Calculated properties

GePbSi3 in R3m, rhombohedral | r2SCAN | mean atomic volume: 24.1 Å³ per atom
β-Cu2HgI4, +1.5% uniaxial strain along [001] | LDA | calculated bandgap energy: 0.56 eV; vs experiment: Cu2HgI4 (I-42m): band gap = 1.96 eV (film, optical measurement)
Ag2Ir5 in I4/mmm, tetragonal | PBEsol | formation energy per atom: 0.13 eV per atom
CrMo3Ru2 in R-3m, rhombohedral, -2.4% biaxial strain in the (11-20) plane | HSE06 | lowest optical-branch frequency at the BZ center (negative for an imaginary mode): 71.24 cm-1
B4BiP2Sb in P-4m2, tetragonal | r2SCAN | lattice parameter along the a axis: 3.474 angstrom | c lattice constant: 10.02 angstrom | volumetric mass density: 5.989 g/cm³ | mean nearest-neighbor separation: 2.088 angstrom
cinnabar (HgS), +3% biaxial strain in the (0001) plane | PBEsol on HSE06 bands + SOC | directionally averaged electron mobility at 300 K: 40.61 cm²/(V s) | average electron mobility in the strained plane at 300 K: 33.08 cm²/(V s) | out-of-plane electron mobility at 300 K under in-plane strain: 55.66 cm²/(V s); vs experiment: unstrained HgS (trigonal, P3121): electron mobility = 45 cm²/(V s) (300 K, Hall mobility)
CoS6V2 in C2/m, monoclinic | rVV10+SOC | magnetic moment: 0.11 Bohr magnetons per atom
B2CoNi2Sc in Cccm, orthorhombic | HSE06 | D(E) averaged from about 0.4 eV below to about 0.4 eV above EF: 0.270 states/eV per atom | max. Γ phonon freq. (computed cell): 729.9 cm-1
Bi2PdSn in Cmmm, orthorhombic, on the lattice of PdSnSb2 | PET-OMat-S (machine-learned potential) | lowest optical-branch frequency at the BZ center (negative for an imaginary mode): 45.60 cm-1
SnSi2 in I-4m2 | PBEsol | C33: 112.8 GPa | C44: 52.88 GPa | ν (Hill average): 0.245 | empirical Vickers hardness estimate: 6.526 GPa | vL (polycrystal): 5.685 km s⁻¹ | transverse elastic wave velocity in the polycrystal: 3.302 km s⁻¹
Li5PS in P4/mmm, tetragonal | SOGGA (remark: without LO-TO splitting) | highest phonon wavenumber at q = 0 (without LO–TO splitting): 490 cm-1
Sc2O2S in P-3m1 | QSGW | calculated smallest valence-to-conduction band gap at the same k-point: 4.773 eV